Computed values

Fe2Pt5Zn (I4/mmm), on the lattice of Fe2Ni5Zn by HSE06 => computed band gap 0.00 eV
tetragonal Nb$_{2}$MnFeIr$_{2}$Al$_{2}$ (P$\bar{4}$m2), (001) in-plane biaxial strain of +1.5% by r²SCAN => computed band gap 0.00 eV
W2Ru7Pt (P3m1) by v2-sregTM => computed band gap 0.00 eV
PbCd2STe2 (Imm2), +0.5% biaxial strain in the (001) plane by HSE06 => computed band gap 1.64 eV
triclinic Cu$_{4}$ZnGe (P$\bar{1}$) by r²SCAN => computed band gap 0.00 eV
rhombohedral Ag$_{3}$Sn$_{4}$ (R$\bar{3}$m) by r2SCAN-L => computed band gap 0.00 eV
Au2Cu3NiSn2 (Amm2) by HSE06 => computed band gap 0.00 eV
ScPt2Cd (P4/mmm), at 5 GPa by PBEsol => computed band gap 0.00 eV
rhombohedral Bi$_{3}$SbSeTe$_{5}$ (R3m), +3% biaxial strain in (0001), no Poisson relaxation by HSE06+D3 => computed band gap 0.74 eV
orthorhombic osmium(IV) chloride (Cmmm), +2% biaxial strain in (001), no Poisson relaxation by evGW@r2SCAN => computed band gap 3.11 eV
orthorhombic Pb$_{4}$Sn$_{3}$S$_{7}$ (Imm2) by HSE12 => computed band gap 0.36 eV
NaCd2InS4 (Fmm2) by HSE06 => computed band gap 2.62 eV
monoclinic Y$_{6}$ScInN$_{8}$ (P2/m), uniaxially strained by +0.8% along [100] by evGW0@r2SCAN => computed band gap 1.09 eV
rhombohedral CdMoF$_{6}$ (R$\bar{3}$), (0001) in-plane biaxial strain of +1.6% by PBEsol0 => computed band gap 2.97 eV
monoclinic Y$_{6}$Ag$_{4}$AlGa (C2/m), (010) in-plane biaxial strain of +2.4% by HSE06 => computed band gap 0.00 eV
Na2BrI (R-3m), P2/m order with 50% unlike pairs by LDA => computed band gap 2.99 eV
cubic In$_{6}$Ga$_{2}$N (Fm$\bar{3}$m), constrained to the Sc$_{6}$Ga$_{2}$N lattice by HSE06 => computed band gap 0.00 eV
orthorhombic MgNi$_{2}$ (Pnma), constrained to the MgPd$_{2}$ lattice by HSE06 => computed band gap 0.00 eV
tetragonal Nb$_{4}$TaC$_{5}$ (I4/m), constrained to the Hf$_{4}$TaC$_{5}$ lattice by HISS => computed band gap 0.00 eV
monoclinic In$_{2}$TiTe$_{3}$ (P2$_{1}$/m) by HSE06 => computed band gap 0.00 eV
CrRuCo4Al2 (R-3m) by PBEsol+SOC => computed band gap 0.00 eV
orthorhombic Cs$_{2}$GeClBr$_{3}$ (Immm), -3% biaxial strain in (001), no Poisson relaxation by r²SCAN => computed band gap 1.24 eV
orthorhombic FeMg$_{5}$Cd (Ama2) by GAM (remark: not the ground state) => computed band gap 0.00 eV
orthorhombic Hf$_{3}$ZrC$_{3}$N (Amm2) by HSE06 => computed band gap 0.00 eV
tetragonal AgSb$_{2}$PSe$_{2}$ (I$\bar{4}$m2), constrained to the AgIn$_{2}$PSe$_{2}$ lattice by PBEsol+D3(BJ) => computed band gap 0.00 eV
monoclinic MnTiVO$_{4}$ (Cm) by N12 (remark: not the ground state) => computed band gap 0.00 eV
triclinic Sn$_{2}$SSe$_{3}$ (P$\bar{1}$) by rev-vdW-DF2 => computed band gap 0.19 eV
tetragonal Ti$_{2}$Pd$_{2}$Co$_{2}$ZnAl (P$\bar{4}$m2) by PBEsol+SOC => computed band gap 0.00 eV
rhombohedral Ba$_{2}$La$_{2}$ZnW$_{2}$O$_{12}$ (R$\bar{3}$) by OFR2 => computed band gap 3.34 eV [experiment: band gap = 3.75 eV (powder, diffuse reflectance)]
tetragonal HgSnSeTe (P4/mmm) by r2SCAN+rVV10 => computed band gap 0.00 eV
tetragonal Ba$_{2}$NiO$_{2}$F$_{2}$ (I4/mmm) by SCAN+rVV10 => computed band gap 0.00 eV
trigonal Ge$_{2}$Ga$_{2}$S$_{5}$ (P$\bar{3}$m1) by HSE12s => computed band gap 0.00 eV